| Formula | Symmetry | System | Theory | Remark | Result | observed |
|---|---|---|---|---|---|---|
| Mg2In2O5 | R3m | +1.5% [0001] uniaxial strain | GGA-PBEsol | - | ΔE vs. the undeformed cell 1.454 meV/atom; uniaxial stress σ (positive in tension) 2.408 GPa | - |
| Mg4RhAg | P4/mmm | - | N12 | - | bulk elastic modulus 67 GPa | - |
| BeCu2SnSe2S2 | C2 | - | HSE | - | average volume per atom 20 Å^3/atom | - |
| ZrPt5Sb | P4/mmm | - | GGA-PBEsol | - | softest optical mode frequency at q = 0 (negative if unstable) 81.49 cm-1; phonon contribution to the basal-plane electrical resistivity at room temperature 40.83 μΩ·cm; c-axis ρe-ph at room temperature 48.02 μΩ·cm; EPC constant λ 0.325; mean free path of electrons at room temperature 6.705 nm | - |
| Zr4CO | P2/m | - | r²SCAN | - | Debye temperature derived from elastic moduli 376.2 K | - |
| Mo2PtRh | Pmm2 | - | LAK | - | theoretical VBM–CBM gap 0.0 eV | - |
| TiS | P63/mmc | -1.6% biaxial strain in the (10-10) plane | HISS | - | average volume per atom 14 Å^3/atom | unstrained TiS (P63/mmc): volume = 15.18 Å³/atom (diffraction) |
| CsKBe2Br6 | Cm | -1.5% biaxial strain in the (100) plane | r²SCAN | - | ΔE vs. the undeformed cell 1.816 meV/atom; average of the two in-plane principal stresses (tension taken as positive) -0.622 GPa | - |
| Zn2SeS | R3m | - | HSE | doubtful: the cell may not be fully relaxed | theoretical Eg^dir 1.345 eV | - |
| Sc4Si3GeO14 | Pm | - | MACE-MPA-0 (machine-learned potential) | without LO-TO splitting | ω_max(Γ) 984 cm-1 | - |
| Sr2IrH5 | I4mm | - | r2SCAN+rVV10 | - | theoretical VBM–CBM gap 0.8 eV | - |
| LaScIn | P4/nmm | - | GGA-PBEsol | - | elastic tensor component C33 68.25 GPa; elastic tensor component C44 1.57 GPa; direction-averaged Drude plasma frequency 2.491 eV; basal-plane Drude plasma energy ħω_p 2.136 eV; unscreened plasma frequency along c 3.082 eV; ρ × λ (directional average) 14.23 10⁻¹⁶ Ω m² | - |
| hexagonal Pd2Ge | - | - | SevenNet-l3i5 (machine-learned potential) | - | average volume per atom 16 Å^3/atom | - |
| Y2AgSi | Fm-3m | - | rSCAN | - | electronic DOS in a window of about ±0.2 eV centered on the Fermi energy 0.731 states/eV per atom; mean Fermi speed 3.104 10⁵ m/s | - |
| InGaTe2 | P3m1 | +1.2% biaxial strain in the (0001) plane | HSE06+D3(BJ) | - | theoretical Eg^dir 0.634 eV; ΔE vs. the undeformed cell 2.280 meV/atom; average of the two in-plane principal stresses (tension taken as positive) 0.963 GPa | - |
| ScHfN2 | R-3m | - | HSE | - | average volume per atom 11 Å^3/atom | - |